Simulation summary

[DFT (PBEsol)] orthorhombic Ti2SiGe (Pmmm), -2% uniaxial strain along [001]: lattice constant a = 3.652 Å, lattice constant b = 3.782 Å, lattice constant c = 4.275 Å, density = 5.526 g/cm³, mean distance to the nearest neighbour = 2.628 Å, shortest distance from Ge to its first shell of neighbours = 2.628 Å
[DFT (PBE)] GeSb2STe3, free-standing 2D crystal, +3% uniaxial strain in its plane, at right angles to a shortest lattice vector (remark: doubtful): electron affinity = 4.69 eV
[DFT-LDA] 4H-Cu (P6_3/mmc), +1.5% uniaxial strain along [11-20] (remark: without LO-TO splitting): highest zone-center phonon = 275 cm⁻¹
[DFT (PBE)] trigonal Ir2ZnSi2 (P-3m1), +1% biaxial strain in the (0001) plane: volume = 15.1 Å³ per atom
[HSE06@PBE] tetragonal W3MoO12 (I4mm), +2% uniaxial strain along [110]: calculated band gap = 1.99 eV
[DFT-LDA] tetragonal SnSiC2 (P-4m2), on the lattice of GeSiC2: lowest optical phonon at the zone centre (negative if imaginary) = 235.7 cm⁻¹
[PBE+U] cubic HfO2 (Fm-3m): calculated band gap = 3.85 eV; vs experiment: HfO2 (amorphous): band gap = 5.7 eV (electron energy loss spectroscopy)
[DFT (PBE)] rhombohedral Hf3Co3Ni (R-3): magnetic moment = 0.10 μB per atom
[DFT (PBE)] rhombohedral Sc2O3 (R-3c): lattice constant a = 5.372 Å, lattice constant c = 14.36 Å, density = 3.830 g/cm³, mean distance to the nearest neighbour = 2.079 Å; vs experiment: Sc2O3 (Ia-3): density = 3.864 g/cm³ (powder, given as specific gravity)
[DFT (PBEsol)] ZrVN2 (P4/mmm), +1.5% uniaxial strain along [110]: mean transverse strain = -0.242 %
[r2SCAN meta-GGA] monoclinic In5GaAl2N8 (Cm): lattice constant a = 22.66 Å, lattice constant b = 3.372 Å, lattice constant c = 5.904 Å, density = 6.162 g/cm³, mean distance to the nearest neighbour = 2.000 Å, β of the conventional cell = 104.6 °
[MACE-MPA-0 (machine-learned potential)] rhombohedral MgInAlO4 (R3m): elastic constant C44 = 72.91 GPa, Poisson's ratio (Hill average) = 0.311, longitudinal speed of sound in a polycrystal = 7.163 km/s, transverse speed of sound in a polycrystal = 3.752 km/s, elastic Debye temperature = 553.0 K
[PBE+D3(BJ)] Sn2PtS4Se2 (P3m1), at 3 GPa: change in volume = -6.918 %
[r2SCAN meta-GGA] In3GaAlN5 (R3m): electron effective mass = 0.09 electron masses
[HSE06 hybrid DFT] VS2, free-standing 2D crystal: largest spin moment on one atom = 1.049 μB
[DFT-LDA] tetragonal Cu3AsSe4 (I-42m), at 6 GPa: lattice constant a = 5.371 Å, lattice constant c = 10.61 Å, density = 6.309 g/cm³, mean distance to the nearest neighbour = 2.301 Å, shortest distance from As to its first shell of neighbours = 2.399 Å, longest distance from As to its first shell of neighbours = 2.399 Å; vs experiment: Cu3AsSe4 (I-42m) at ambient pressure: a = 5.57, c = 10.957 Å (298 K), density = 5.61 g/cm³
[DFT (PBEsol)] trigonal Ta4CN (P312), -0.8% biaxial strain in the (11-20) plane: density of states within about 0.4 eV of the Fermi level = 0.321 states/eV per atom, energy relative to the unstrained cell = 2.884 meV/atom, mean in-plane stress, positive in tension = -4.273 GPa
[HSE06@PBE] In2SeS, sheet, +3% biaxial strain in its plane: calculated band gap = 1.99 eV
[r2SCAN meta-GGA] monoclinic Ta2NbCN2 (Pm): density of states within about 0.2 eV of the Fermi level = 0.213 states/eV per atom
[DFT (PBEsol)] orthorhombic Cu3TaAs2I2 (Cmm2), -0.75% biaxial strain in the (010) plane: hole mass (harmonic mean over directions) = 0.414 m_e, energy relative to the unstrained cell = 0.757 meV/atom, mean in-plane stress, positive in tension = -0.620 GPa
[SevenNet-0 (machine-learned potential)] cubic CdMgGa4O8 (F-43m): volume = 11.4 Å³ per atom
[DFT (PBEsol)] baddeleyite-type NbNO (P2_1/c), +3% biaxial strain in the (001) plane, other dimensions held (remark: doubtful): hole mass (harmonic mean over directions) = 1.145 m_e
[rev-vdW-DF2] trigonal SbBAs2 (P-3m1): formation energy = 0.26 eV per atom
[revPBE] cubic NaBaZrNbO6 (F-43m) (remark: doubtful: it includes the strain energy of another functional's geometry): formation energy = -2.65 eV per atom
[DFT (PBEsol)] Föppl-structure LiO, +1.5% biaxial strain in the (0001) plane: lowest optical phonon at the zone centre (negative if imaginary) = 132.5 cm⁻¹, mean electronic relative permittivity = 3.195, long-wavelength refractive index (mean over directions) = 1.787, birefringence (extraordinary less ordinary index) = 0.322
[DFT (PBEsol)] orthorhombic GeSiO4 (C222_1), +0.5% biaxial strain in the (010) plane: lowest optical phonon at the zone centre (negative if imaginary) = 57.48 cm⁻¹
[r2SCAN meta-GGA] Heusler YAu2In: density of states within about 0.2 eV of the Fermi level = 0.391 states/eV per atom, mean Fermi velocity = 8.876 10⁵ m/s
[PBE+D3(BJ)] monoclinic Hf3ZrS8 (C2/m), +0.8% uniaxial strain along [001]: energy relative to the unstrained cell = 0.515 meV/atom, uniaxial stress, positive in tension = 1.072 GPa
[revPBE] LiBiO3 (R-3) (remark: without LO-TO splitting): highest zone-center phonon = 498 cm⁻¹
[DFT (PBE)] hexagonal Cs2Te (P6_3/mmc) (remark: doubtful: it includes the strain energy of another functional's geometry): formation energy = -0.97 eV per atom; vs experiment: Cs2Te (Pnma): formation enthalpy = -361.42 kJ/mol (solution calorimetry)
[PET-MAD-S 1.6 (machine-learned potential)] hexagonal Ba2Ag2CSe (P-6m2), at 1.5 GPa: volume = 24.5 Å³ per atom
[DFT (PBE)] cubic CoPt (Pm-3m): volume = 13.7 Å³ per atom; vs experiment: CoPt (P4/mmm): volume = 13.34 Å³/atom (diffraction)